Computed values

1. In₂PbMnCl₆ (R3̄, #148): MS2 largest on-site spin moment 4.379 Bohr magnetons
2. C₄H₈CuN₂O₄ (P2₁/c, #14), P = 6 GPa: r2SCAN+rVV10 magnetic moment per atom 0.05 μB/atom
3. PtRu (R3̄m, #166): OFR2 volume 14.2 A^3/atom
4. Y₃Co₂Sn₃ (C2/m, #12), -0.75% isotropic strain within the (001) plane: DFT-r2SCAN volume 22.1 A^3/atom
5. Co3Ge (Fm-3m): DFT (LDA) magnetic moment per atom 0.88 μB/atom
6. C₄Cl₄S₃ (P1̄, #2), -0.75% isotropic strain within the (001) plane: DFT (LDA) computed E_g 1.68 eV
7. Cs₅CuAs₂ (R3̄m, #166): GAM formation energy -0.10 eV per atom
8. GdY₃Lu₄O₁₂ (Pm, #6): DFT-r2SCAN volume 13.5 A^3/atom
9. Li₆PO₅Br (F4̄3m, #216): DFT-HSE06 computed direct band gap 7.101 eV
10. Sr₂MgSe₃ (P3̄m1, #164): DFT-PBEsol (remark: without LO-TO splitting) maximum zone-center phonon frequency (no LO-TO splitting) 257 cm-1
11. ordered KGaI₀.₅Br₂.₅ (P1, #1): evGW0@r2SCAN computed E_g 2.28 eV
12. FeMn2Pt3 (P3m1): PBEsol+DMFT (remark: not the ground state) computed E_g 0.00 eV
13. CoPt₆In (P4/mmm, #123), -0.5% isotropic strain within the (001) plane: MACE-MPA-0 (machine-learned potential) (remark: not the ground state) volume 15.6 A^3/atom
14. In4Ga2Sb3As3 (P-4m2): SG4 (remark: without LO-TO splitting) maximum zone-center phonon frequency (no LO-TO splitting) 232 cm-1
15. Sr₂CuCrO₃S (Pmmn, #59), ferromagnetic alignment: WC+U magnetic moment per atom 0.38 μB/atom
16. CH₃N₃O₂Se (P1̄, #2), P = 4 GPa: mBJ computed direct band gap 4.691 eV
17. Co₃Ru₇ (C2/m, #12), using the Co₃Ni₇ cell parameters: WC computed E_g 0.00 eV
18. Mn2IrZn2PtAl2 (P-4m2): DFT-HSE06 volume 14.5 A^3/atom
19. C₂H₃AuClN (P2₁/m, #11), P = 1 GPa: M08-SO computed E_g 6.52 eV
20. MoAg4 (I4/m): DFT (LDA) (remark: doubtful: the run may have ended in a false, metastable or unconverged electronic or spin state) DOS within ~0.2 eV of E_F 1.361 states/eV per atom, largest on-site spin moment 0.001 Bohr magnetons
21. KErS₂ (P6₃/mmc, #194): DFT-HSE06 largest on-site spin moment 2.997 Bohr magnetons
22. HfZrVS6 (P312): DFT (LDA) DOS within ~0.2 eV of E_F 0.518 states/eV per atom, spin polarization around the Fermi energy 96.36 %, largest on-site spin moment 0.906 Bohr magnetons
23. TiVCr (Imma, #74): DFT-PBEsol formation energy 0.20 eV per atom
24. WNbPt2 (Cmmm): rSCAN DOS within ~0.2 eV of E_F 0.722 states/eV per atom, ⟨v_F⟩ 4.225 10⁵ m/s
25. VNiGe (P6̄2m, #189): BEEF-vdW (remark: doubtful: it includes the strain energy of another functional's geometry) formation energy -0.28 eV per atom
26. C₄H₈N₂O₂Se (P1̄, #2), -0.5% isotropic strain within the (010) plane: r2SCAN+D3(BJ)-ATM volume 9.7 A^3/atom
27. Ag₃Mg₂F₇ (I4/mmm, #139), P = 16 GPa: DFT-r2SCAN median ħω of optical transitions 11.70 eV
28. AsOF (Pnma, #62): PBEsol+D3(BJ) relative total energy (P21 phase taken as zero) -4.45 meV per atom
29. RuVCoGa (F4̄3m, #216), using the RuFeCoGa cell parameters: r2SCAN-L magnetic moment per atom 0.25 μB/atom [measured: unstrained RuVCoGa (alloy, Pm-3m): saturation moment per atom 0.21 μB (5 K, VSM magnetisation isotherm up to 40 kOe)]
30. Li₂BaGeS₃Se (Cm, #8): DFT-HSE06 a-axis lattice constant 8.247 angstrom, lattice parameter b 9.415 angstrom, c lattice constant 6.286 angstrom, mass density 3.557 g/cm3, mean distance to the closest neighbouring atom 2.420 angstrom, conventional unit cell angle β 130.2 degrees
31. TiNb5NiPt (Pmm2), -1.5% biaxial strain in the (100) plane: DFT-r2SCAN computed E_g 0.00 eV
32. K₂TlPO₄ (Imm2, #44): MACE-MPA-0 (machine-learned potential) K_0 32 GPa